DFT results

| Compound | Space group | Method | Remark | Highest zone-center phonon [cm⁻¹] | measured |
|---|---|---|---|---|---|
| ZnAlNO | Pca2_1, #29 | MACE-MPA-0 (machine-learned potential) | without LO-TO splitting | 719 | - |
| SrMgAu | Pnma, #62 | PBEsol | without LO-TO splitting | 218 | - |
| Sc6RuGe2 | P-62m, #189 | PBEsol | without LO-TO splitting | 293 | - |
| RbLiSnCl6 | P312 | PBEsol | without LO-TO splitting | 317 | - |
| Ti4CrPd3 | P4/mmm, #123 | PBEsol | without LO-TO splitting | 313 | - |
| Y4AgZn | P4/mmm, #123 | PET-OMAD-S (machine-learned potential) | without LO-TO splitting | 143 | - |
| MgSc2Se | R-3m, #166 | PET-OMat-S (machine-learned potential) | without LO-TO splitting | 269 | - |
| ordered Mg0.2Hg0.8S0.2Te0.8 | Imm2, #44 | PET-OMat-S (machine-learned potential) | without LO-TO splitting | 283 | - |
| Pd5Se4 | P2_1/c, #14 | r2SCAN | without LO-TO splitting | 238 | - |
| Mg3La4Ge | P4/mmm, #123 | PBEsol | without LO-TO splitting | 199 | - |
| Ru2CuO6 | P4_2/mnm, #136 | MACE-MPA-0 (machine-learned potential) | without LO-TO splitting | 625 | - |
| Sc3RuRh2Ga3 | P-62m | PBEsol | without LO-TO splitting | 260 | - |
| LaY5Sb6 | C2/m, #12 | PBEsol | without LO-TO splitting | 179 | - |
| Sb2Te3 | Fdd2 | LDA | without LO-TO splitting | 160 | Sb2Te3 (R-3m): highest zone-centre phonon 166.4 cm⁻¹ (Raman) |
| Mg5Rh4In | P4/mmm | PET-OMat-S (machine-learned potential) | without LO-TO splitting | 319 | - |
| Nb2Sn3S10 | C2/m, #12 | PET-MAD-S 1.6+D3(BJ) (machine-learned potential) | without LO-TO splitting | 362 | - |
| HfCoSi | P4/nmm, #129 | PBEsol | without LO-TO splitting | 412 | - |
| Ru2Ni | Cmcm, #63 | PBEsol | without LO-TO splitting | 274 | - |
| FeRh3Al2 | P4/mmm, #123 | MACE-MPA-0 (machine-learned potential) | without LO-TO splitting | 345 | - |
| MgHf4Zn5 | P4/mmm | PBEsol | without LO-TO splitting | 259 | - |
| Cr3Ru | P4/mmm, #123 | PBEsol | without LO-TO splitting | 335 | - |
| SrSn5 | Immm | PBEsol | without LO-TO splitting | 136 | - |
| AgCu9 | C2/m, #12 | EAM (force field) | without LO-TO splitting | 248 | - |
| Au6InSn3 | Cmc2_1, #36 | PET-OMat-S (machine-learned potential) | without LO-TO splitting | 143 | - |
| Zr2RhNi6 | C2/m | PBEsol | without LO-TO splitting | 394 | - |
| Pd2Ag7 | P-31m, #162 | PET-OMat-S (machine-learned potential) | without LO-TO splitting | 155 | - |
| Ba2Sr2Ca3 | P-1, #2 | PBEsol | without LO-TO splitting | 125 | - |
| RuCoCu2Al5 | Imm2 | PET-OMat-S (machine-learned potential) | without LO-TO splitting | 328 | - |
| FePtPdNi | I-4m2 | EAM (force field) | without LO-TO splitting | 255 | - |
| ordered InP0.5Sb0.5 | Ima2, #46 | PET-MAD-S 1.6 (machine-learned potential) | without LO-TO splitting | 298 | - |
| Nb5Cu | P4/mmm, #123 | PBEsol | without LO-TO splitting | 230 | - |
| YAsS4 | P-1, #2 | PET-OMAD-S+D3(BJ) (machine-learned potential) | without LO-TO splitting | 447 | - |